{"compound": "ScPt3Ge", "space_group": "P4mm", "method": "r2SCAN-L", "density of states within about 0.2 eV of the Fermi level [states/eV per atom]": 0.380}
{"compound": "hexagonal AsBa2Cu2P", "space_group": "P-6m2, #187", "system": "biaxially strained by +1.5% in the (10-10) plane", "method": "r2SCAN meta-GGA", "density of states within about 0.2 eV of the Fermi level [states/eV per atom]": 0.113, "energy relative to the unstrained cell [meV/atom]": 3.910, "mean in-plane stress, positive in tension [GPa]": 1.752}
{"compound": "triclinic HfO2TiZr2", "space_group": "P1, #1", "system": "at a pressure of 4.5 GPa", "method": "mBEEF", "density of states within about 0.4 eV of the Fermi level [states/eV per atom]": 0.314}
{"compound": "monoclinic HfN4ScZr2", "space_group": "P2/m, #10", "method": "vdW-DF3-opt1", "volume [Å³/atom]": 11.6}
{"compound": "Sr2CdO3", "space_group": "I4/mmm", "method": "TASK", "calculated band gap [eV]": 2.77}
{"compound": "triclinic C4H4GaI3N2", "space_group": "P-1, #2", "system": "biaxially strained by -3.6% in the (010) plane", "method": "r2SCAN+D3(BJ)", "volume [Å³/atom]": 18.4, "expt.": "unstrained C4H4GaI3N2 (P-1): volume 19.56 Å³/atom (123 K, diffraction)"}
{"compound": "trigonal AlAs2Ga2P", "space_group": "P3m1, #156", "method": "r2SCAN meta-GGA", "hole mass (harmonic mean over directions) [m_e]": 0.227, "shear modulus (Hill average) [GPa]": 48.98, "Young's modulus (Hill average) [GPa]": 121.8, "elastic constant C11 [GPa]": 151.1, "elastic constant C12 [GPa]": 50.92}
{"compound": "monoclinic MgPb3Sr2", "space_group": "Cm, #8", "method": "PET-OMat-S (machine-learned potential)", "bulk modulus [GPa]": 28}
{"compound": "monoclinic C3Ta2W2", "space_group": "C2/m, #12", "method": "DFT (PBEsol)", "remark": "without LO-TO splitting", "highest zone-center phonon frequency [cm-1]": 733}
{"compound": "rhombohedral Cr2SSe2", "space_group": "R-3m, #166", "method": "rev-vdW-DF2", "formation energy [eV/atom]": -0.54}
{"compound": "triclinic C5H9NO3S", "space_group": "P1, #1", "system": "at a pressure of 3 GPa", "method": "HSE06+D3(BJ)", "calculated band gap [eV]": 5.46}
{"compound": "hexagonal Mo2Se6W", "space_group": "P-6m2, #187", "system": "biaxially strained by -1.5% in the (0001) plane", "method": "GFN1-xTB (tight binding)", "remark": "doubtful: it relaxed to a cell whose proportions differ from the given one's by over 8%", "hole mass (harmonic mean over directions) [m_e]": 1.060, "energy relative to the unstrained cell [meV/atom]": 4.739, "mean in-plane stress, positive in tension [GPa]": -2.586}